Ag, cadmium at a substitutional site (Cd_Ag), 1 in 27 | DFT-PBE | cell parameter a: 4.157 angstrom | mean distance between the dopant and its 12 nearest neighbours: 2.950 angstrom | volume change per atom: 0.503 %
TiSi (Pnma, No. 62), under +2.4% of biaxial strain in the (100) plane | DFT-PBE | cell parameter a: 6.399 angstrom | b: 3.738 angstrom | lattice parameter c: 5.131 angstrom [lab value: TiSi (Pnma): a = 6.55, b = 3.64, c = 4.99 Å (published cell of synthetic TiSi, on the paper's own axes)]
carobbiite (KF) | DFT-r2SCAN | cell parameter a: 5.316 angstrom | volumetric mass density: 2.568 g/cm^3 | mean nearest-neighbour distance: 2.658 angstrom | mean K–neighbor distance (6 nearest neighbors): 2.658 angstrom [lab value: a = 5.34 Å (298 K), density 2.48 g/cm³ (carobbiite)]
WMoSe2Te2 (P-6m2, No. 187) | rVV10 | cell parameter a: 3.468 angstrom | lattice parameter c: 13.74 angstrom